First-principles data

When BaCuP (P63/mmc) is measured, a = 4.239 Å (X-ray diffraction). According to r2SCAN meta-GGA, BaCuP in P6$_{3}$/mmc, hexagonal has a length of lattice vector a of 4.187 Å and a c-axis lattice parameter of 9.215 Å.